{"compound": "In2AlGaN4", "space_group": "Pm, #6", "method": "GW (G0W0 from PBE)", "theoretical energy band gap [eV]": 1.66}
{"compound": "Hg2AsI", "space_group": "R3m", "system": "Se substituting for As, 25% Se", "method": "revPBE", "density of electronic states g(E) within roughly 0.4 eV on either side of the Fermi level [states/eV per atom]": 0.193}
{"compound": "Rb4Pd3Ni3S8", "space_group": "C2, #5", "system": "Ga_Ni (site 3 of 3), 1 in 6", "method": "r2SCAN+rVV10", "total spin moment ms of the cell [μB]": 1, "largest single-site spin moment (m_max) [μB]": 0.783}
{"compound": "HgZnSeTe", "space_group": "R3m, #160", "system": "Cu_i (q = 0), 28-atom cell, from the pure elements", "method": "PBEsol", "remark": "doubtful", "energy of formation [eV]": 1.01}
{"compound": "In3PAs2", "space_group": "Imm2", "system": "(010) surface, 19.2 Å film", "method": "HSE06", "theoretical Eg (direct) [eV]": 1.265, "lab value": "bulk In3PAs2 (alloy, F-43m): band gap 0.7 eV (0 K, transmission edge and photoluminescence)"}
{"compound": "anatase-type ZrO2", "system": "(001) surface, 5.3 Å film", "method": "optB88-vdW", "electron affinity [eV]": 2.45, "lab value": "ZrO2 (phase not stated): electron affinity 2.4 eV"}
{"compound": "VTaC2", "space_group": "R-3m, #166", "method": "LDA", "density of electronic states g(E) within roughly 0.4 eV on either side of the Fermi level [states/eV per atom]": 0.439}
{"compound": "rock-salt AgCl", "space_group": "Fm-3m, #225", "system": "(110) surface, 15.4 Å film", "method": "r2SCAN+rVV10", "electron affinity [eV]": 4.33, "lab value": "AgCl (Fm-3m): electron affinity 3 eV"}
{"compound": "Na3As-type Na3P", "method": "HSE03", "theoretical Eg (direct) [eV]": 0.864}
{"compound": "SnCSi6", "space_group": "Pm, #6", "method": "vdW-DF2", "density of electronic states g(E) within roughly 0.4 eV on either side of the Fermi level [states/eV per atom]": 0.156}
{"compound": "MgZnO2", "space_group": "R-3m, #166", "system": "In_Zn, under +1% of biaxial strain in the (0001) plane ({111} on the underlying cubic axes), 1 in 7", "method": "PBE", "energy of substitution [eV]": 1.74}
{"compound": "CrSBr", "space_group": "Pmmn", "system": "sheet, 1 layer", "method": "rev-vdW-DF2", "nearest-neighbor distance averaged over all atoms [Å]": 2.421, "thickness between the outermost atoms [Å]": 5.638, "cell length a [Å]": 3.511, "unit cell dimension b [Å]": 4.696}